## CSi2 in Imma, at 3 GPa
GFN1-xTB (tight binding) results
volume: 13 Å³ per atom

## trigonal Mg₃SSeTe in P3m1, no. 156
SevenNet-0 (machine-learned potential) results
volume: 28 Å³ per atom

## tetragonal Mg₂RbAsSe in I-4m2, no. 119, -0.5% isotropic strain within the (001) plane
PET-OMAD-S+D3(BJ) (machine-learned potential) results
remark: without LO-TO splitting
highest zone-center phonon frequency: 331 cm⁻¹

## monoclinic ordered Ta₀.₅Nb₁.₅Se₃ in Pm, no. 6
PBEsol results
shortest distance from Nb to its first shell of neighbours: 2.508 Å
longest distance from Nb to its first shell of neighbours: 2.955 Å

## Ba2CoReO6 in Fm-3m
PBE results
density: 7.578 g/cm³
mean distance to the nearest neighbour: 2.142 Å
lattice constant a: 8.142 Å
mean distance from the Ba site to its 12 nearest neighbours: 2.881 Å
measured: a = 8.078 Å

## TiNbAl6 in C2/m, at 8 GPa
PBEsol results
lattice constant a: 9.204 Å
lattice constant b: 3.745 Å
lattice constant c: 7.494 Å
density: 4.262 g/cm³
mean distance to the nearest neighbour: 2.644 Å
mean distance from the Ti site to its 12 nearest neighbours: 2.751 Å

## triclinic BiLi₂PF₁₂ in P-1, no. 2, at the lattice parameters of Li₂BiAsF₁₂
HSE06@PBE results
computed band gap: 4.6 eV

## rhombohedral ordered MnSi₀.₂₅Ge₀.₇₅ in R3, no. 146, -3% isotropic strain within the (11-20) plane
PET-OMat-S (machine-learned potential) results
volume: 13 Å³ per atom

## NbZrCN in P4/mmm
LDA results
density of states at the Fermi level: 0.354 states/eV per atom
mean Fermi velocity: 7.837 10⁵ m/s

## trigonal NiBa₃Ge₅O₁₄ in P321, no. 150
PBE+U results
formation energy: -2.4 eV per atom

## orthorhombic MnTiCaSrO₆ in Pmmm, no. 47, +1.5% isotropic strain within the (001) plane
RPBE results
largest spin moment on one atom: 2.613 μB

## monoclinic ordered Si₀.₅Ge₀.₅ in Cm, no. 8
PBEsol results
computed smallest direct gap: 0.431 eV

## GaAlPAs in R3m, -0.5% biaxial strain in the (11-20) plane
LDA results
volume: 21 Å³ per atom

## orthorhombic WTiSi₄ in Cmmm, no. 65
MACE-MPA-0 (machine-learned potential) results
bulk modulus: 212 GPa

## Mg2Zn2SeTe3 in Pmm2, +5.4% shear strain between [001] and [010]
PBE results
lowest optical phonon at the zone centre (negative if imaginary): 47.61 cm⁻¹

## tetragonal Ni₂PtCoFe₄ in P4/mmm, no. 123
vdW-DF results
computed band gap: 0.0 eV

## tetragonal TaAlBa₂O₆ in P4/mmm, no. 123
PBEsol results
remark: without LO-TO splitting
highest zone-center phonon frequency: 697 cm⁻¹

## MoC2 in I4/mmm
PBE results
remark: without LO-TO splitting
highest zone-center phonon frequency: 1307 cm⁻¹

## CuSe in Fm-3m
r2SCAN+D3(BJ) results
remark: doubtful
energy relative to the P63/mmc structure: 33.55 meV/atom

## trigonal ZrTe₂ in P-3m1, no. 164, +0.75% isotropic strain within the (0001) plane
LDA results
density of states within about 0.2 eV of the Fermi level: 0.328 states/eV per atom
mean Fermi velocity: 5.362 10⁵ m/s
energy relative to the unstrained cell: 0.825 meV/atom
mean in-plane stress, positive in tension: 0.682 GPa

## Zn2AsBr in P3m1
MACE-MPA-0 (machine-learned potential) results
lowest optical phonon at the zone centre (negative if imaginary): -35.76 cm⁻¹

## rock-salt TiN in Fm-3m, +3.6% biaxial strain in the (001) plane, other dimensions held
MEAM (force field) results
remark: without LO-TO splitting
highest zone-center phonon frequency: 503 cm⁻¹

## CsH2SbO4 in P21, on the lattice of CsH2PO4
PBE results
lowest optical phonon at the zone centre (negative if imaginary): 35.67 cm⁻¹
mean electronic relative permittivity: 3.000
long-wavelength refractive index (mean over directions): 1.732

## monoclinic ordered Si₀.₃Ge₀.₇ in Cm, no. 8
PET-MAD-S 1.6 (machine-learned potential) results
bulk modulus: 71 GPa